tetragonal PbTiO3 [P4mm], -1% biaxial strain in the (110) plane | PBE | calculated direct gap E_g,dir: 2.029 eV
AlBN2 [P-6m2] | LDA | calculated direct gap E_g,dir: 2.406 eV
ordered Sn0.25Ge0.75O2 [Immm] | PBE | calculated direct gap E_g,dir: 1.281 eV
Cu2Al2SbPCl2 [C2], +0.8% biaxial strain in the (100) plane | GLLB-SC | calculated direct gap E_g,dir: 2.832 eV
Mg5ZnTe6 [P31m] | HSE06@PBE | calculated direct gap E_g,dir: 2.968 eV
ordered Zr0.5Ti0.5S2 [P-3m1] | HSE06 (remark: doubtful: the step to a band edge, which was taken from another method's bands, may not hold here) | calculated direct gap E_g,dir: 1.054 eV
GaAl2B2N5 [Cm] | HSE06@PBE | calculated direct gap E_g,dir: 4.360 eV
Si [C2/m] | GW (G0W0 from PBE) | calculated direct gap E_g,dir: 1.002 eV; vs measured: Si (Fd-3m): smallest direct gap = 3.29 eV (at 300 K, by electroreflectance, on a single crystal)
ordered ScIn0.5Ga0.5O3 [R3], -1.5% uniaxial strain along [11-20] | PBEsol | calculated direct gap E_g,dir: 3.160 eV
ordered Ge0.5Si2.5N4 [R-3m] | r2SCAN | calculated direct gap E_g,dir: 3.052 eV
ordered CdSe0.5Te0.5 [P-4m2] | HSE06@PBE | calculated direct gap E_g,dir: 1.144 eV
SbSBr [Pnma], +2.25% biaxial strain in the (001) plane, other dimensions held | PBE+D2 | calculated direct gap E_g,dir: 1.780 eV; vs measured: unstrained SbSBr (Pnma): band gap = 2.2 eV (single crystal, photoconductivity spectrum)
ordered InGa0.5Al0.5S3 [P-6m2] | HSE06@PBE | calculated direct gap E_g,dir: 1.281 eV
ordered Hf0.5Ti0.5O2 [R-3m], at 10 GPa | PBEsol | calculated direct gap E_g,dir: 1.895 eV
SnMoS2Se2 [P-6m2] | HSE06 (remark: doubtful: the step to a band edge, which was taken from another method's bands, may not hold here) | calculated direct gap E_g,dir: 1.500 eV
HfSnO4 [Cmmm] | GW (G0W0 from PBE) | calculated direct gap E_g,dir: 3.923 eV
ordered AlAs0.5Sb0.5 [P3m1], +2% biaxial strain in the (0001) plane, other dimensions held | HSE06@PBE | calculated direct gap E_g,dir: 0.751 eV
tetragonal Sr2MgWO6 | PBEsol | calculated direct gap E_g,dir: 3.157 eV; vs measured: optical gap = 3.6 eV (at room temperature, from the onset of optical absorption)
TiO2 [Pca21], at 7.5 GPa | HSE06 | calculated direct gap E_g,dir: 3.798 eV; vs measured: TiO2 (anatase, I41/amd) at ambient pressure: smallest direct gap = 3.98 eV (experiment quoted from earlier work)
Mg3PAs [Pmm2] | r2SCAN | calculated direct gap E_g,dir: 1.743 eV
Y2ScAlO6 [Fm-3m] | PBEsol | calculated direct gap E_g,dir: 2.528 eV
ordered Al0.5Ga0.5N [R-3m] | GW (G0W0 from PBE) | calculated direct gap E_g,dir: 3.895 eV
zinc blende ZnS [F-43m] | HSE06+SOC | calculated direct gap E_g,dir: 3.207 eV; vs measured: band gap = 3.6 eV (sphalerite)
h-BN-type MgO | PBE | calculated direct gap E_g,dir: 3.282 eV; vs measured: MgO (Fm-3m): band gap = 7.8 eV (direct)
ordered Zr0.25Ti0.75O2 [C2/m] | r2SCANh | calculated direct gap E_g,dir: 3.237 eV
ordered Sc0.75Al0.25N [C2/m] | HSE06 | calculated direct gap E_g,dir: 2.451 eV
Li3VO4 [Pnma], +3% uniaxial strain along [001] | PBEsol | calculated direct gap E_g,dir: 3.904 eV; vs measured: unstrained Li3VO4 (Pmn21): optical gap = 3.87 eV (single crystal, UV-visible transmission edge)
Zr3Se2S4 [P-1] | HSE06@PBE | calculated direct gap E_g,dir: 2.146 eV
SrCaZr2O6 [P4/mmm] | HSE06 | calculated direct gap E_g,dir: 5.275 eV
SiGeP2O [P21] | HSE06@PBE | calculated direct gap E_g,dir: 2.233 eV
Mg4Zn3O7 [R3m], at 8 GPa | PBEsol+D3 | calculated direct gap E_g,dir: 2.511 eV
ordered In1.5Ga0.5O3 [R3] | HSE06@PBE | calculated direct gap E_g,dir: 2.709 eV